Calculated properties

Ba3Sb2O8 [R-3m, #166]
functional: r²SCAN
atomic volume: 18 A^3/atom

Mo7W24Sc [Fm-3m, #225]
functional: r²SCAN
atomic volume: 16 A^3/atom

CaLaFeO4 [I4mm]
functional: HSE
atomic volume: 13 A^3/atom

Sc2AsSe [R-3m, #166]
functional: GGA-PBEsol
atomic volume: 20 A^3/atom

chalcopyrite BeGeAs2
functional: r2SCAN+rVV10
atomic volume: 20 A^3/atom

thortveitite (scandium disilicate)
functional: r2SCAN+rVV10
atomic volume: 11 A^3/atom
experiment: volume 11.47 Å³/atom (diffraction)

MoHo2C2 [P4_2/mnm, #136]
functional: r²SCAN
atomic volume: 16 A^3/atom

Pb5Ni6Sc3 [Immm, #71]
functional: r²SCAN
atomic volume: 18 A^3/atom

Pr24Mg7Al [P4/mmm]
functional: r²SCAN
atomic volume: 32 A^3/atom

Hg2SeS [P3m1, #156]
functional: r2SCAN+rVV10
atomic volume: 27 A^3/atom

PtLiK3O4 [C2/c, #15]
functional: HSE
atomic volume: 16 A^3/atom

La4As3S [Cmmm, #65]
functional: r2SCAN+rVV10
atomic volume: 28 A^3/atom